DFT results

ZnCdGeSiO6 [R3], Al substitutional on Si, 1/4 substitution
functional: DFT (PBE)
net spin magnetic moment per cell: 0.999 μB
highest spin moment of any atom: 0.074 μB

3C-AlN
functional: RPBE
formation energy per atom: -1.37 eV per atom
measured: AlN (P63mc): formation enthalpy = -1.65 eV/atom (298 K, dissociation pressure)

HfTiO4 [Pmma], (1 0 0) facet, t_film = 5.8 Å
functional: DFT (PBEsol)
avg. NN distance rNN: 1.905 Å
slab thickness between the outermost nuclei: 4.777 Å
minimum atomic pair distance r_min: 1.756 Å

GeSi3O8 [Immm], (0 1 0) facet, t_film = 9.0 Å
functional: HSE06@PBE
theoretical minimum vertical band gap: 5.012 eV

Na2LiF3 [P-3m1], neutral F-site vacancy (next to 3 Li and 3 Na), cell size N_atoms = 24
functional: DFT (PBE)
average outward relaxation of the first-neighbor shell around the defect: 0.086 Å
maximum atomic displacement in the host lattice: 0.154 Å

Pt5InPb [P4/mmm], neutral In-site vacancy, 28-atom simulation cell, with respect to the elemental phases
functional: PET-OMat-S (machine-learned potential)
formation energy E_f: 2.30 eV

W4Se7S, Sb substitutional on W (next to 6 Se) in a sheet, 25% Sb substitution
functional: DFT (PBEsol)
lattice constant a: 6.875 Å
out-of-plane distance between the outermost atoms: 3.322 Å
average distance from the dopant site to its 6 nearest neighbors: 2.692 Å
areal strain based on area per atom: 11.51 %

Na2ClBr [R-3m], (11-20) facet, t_film = 15.9 Å
functional: HSE06@PBE
theoretical minimum vertical band gap: 5.284 eV

Li2AgGe [Fm-3m], (1 1 0) facet, t_film = 6.6 Å
functional: DFT (r2SCAN)
density of electronic states g(E) within roughly 0.2 eV on either side of the Fermi level: 0.380 states/eV per atom

Mg2SSe [R3m], (11-20) facet, t_film = 8.3 Å
functional: HSE06@PBE
theoretical band-gap energy: 3.84 eV

Mg2Zn3O5 [Imm2]
functional: PBEsol+D3
remark: doubtful: it includes the strain energy of another functional's geometry
formation energy per atom: -1.99 eV per atom

Ba3Ca3Hg4 [Amm2]
functional: DFT (r2SCAN)
theoretical band-gap energy: 0.00 eV

In2AlPAs2 [Imm2]
functional: DFT (r2SCAN)
atomic volume: 25.5 Å³ per atom

GeSiO4 [P21]
functional: PBEsol+D3(BJ)
remark: doubtful: it includes the strain energy of another functional's geometry
formation energy per atom: -2.10 eV per atom

In [Im-3m], (001) surface, 17.1 Å film
functional: DFT (PBE)
E_vac − EF: 3.65 eV
measured: In (I4/mmm): work function = 4.1 eV

rock salt ZnO, Al substitutional on Zn, 1/16 substitution
functional: DFT (r2SCAN)
remark: doubtful
substitution energy: -2.09 eV

AlGaPAs [I212121]
functional: PET-MAD-S 1.6+D3(BJ) (machine-learned potential)
ΔH_mix relative to Al2PAs (P-4m2) and Ga2PAs (P-4m2): 1.633 meV/atom

MnCrGe2 [Fm-3m], (1 1 0) facet, t_film = 6.2 Å
functional: MACE-MPA-0 (machine-learned potential)
surface energy σ: 0.59 J/m^2

BaCd2SbBi [P3m1]
functional: revPBE
theoretical band-gap energy: 0.00 eV

CdZnS2 [P3m1], (11-20) facet, t_film = 9.8 Å
functional: DFT (PBEsol)
surface energy σ: 0.35 J/m^2

Al12Sb3PAs8 [Cm]
functional: HSE03
theoretical band-gap energy: 1.82 eV

Sn3Si [P-4m2]
functional: HSE03
theoretical band-gap energy: 0.00 eV

Ga3P2As [P3m1], S substitutional on P (site 2 of 2), 1/8 substitution
functional: DFT (PBE)
theoretical gap between the highest occupied and lowest unoccupied levels: 0.000 eV

SrBiO2Cl [Cmcm], (1 0 0) facet, t_film = 8.5 Å
functional: PBE+D3(BJ)
remark: doubtful: it includes the strain energy of another functional's geometry
surface energy σ: 1.17 J/m^2

MoSeTe [R3m], 2D sheet, 2 layers thick
functional: HSE06@PBE
remark: doubtful
valence band maximum below the vacuum level: 5.49 eV

KTl2Bi [Fm-3m], (1 1 0) facet, t_film = 8.6 Å
functional: DFT (PBE)
surface energy σ: 0.23 J/m^2

hexagonal Laves phase ZrAl2, neutral Zr-site vacancy, supercell of 36 atoms, under aluminum-rich conditions
functional: PET-OMAD-S (machine-learned potential)
formation energy E_f: 1.41 eV

rock salt SnSe [Fm-3m], (0 0 1) facet, t_film = 9.0 Å
functional: DFT (PBE)
E_vac − E_CBM: 3.66 eV
measured: SnSe (orthorhombic (GeS-type, Pnma)): electron affinity = 4.03 eV ((100) face, photoemission plus optical absorption)

MgZnO2 [P4/mmm]
functional: hybrid DFT (HSE06)
remark: doubtful: it includes the strain energy of another functional's geometry
ΔH_mix relative to ZnO (Fm-3m) and MgO (Fm-3m): -3.030 meV/atom

ScAlBr2Cl4 [P-1]
functional: DFT (PBE)
formation energy per atom: -1.61 eV per atom

PbSi2Ge3 [I-4m2], (1 0 0) facet, t_film = 4.1 Å
functional: DFT (LDA)
E_vac − EF: 4.40 eV

LaYTa2O8 [C2]
functional: DFT (PBEsol)
theoretical maximum gap around the Fermi energy: 3.955 eV
theoretical gap between the highest occupied and lowest unoccupied levels: 3.955 eV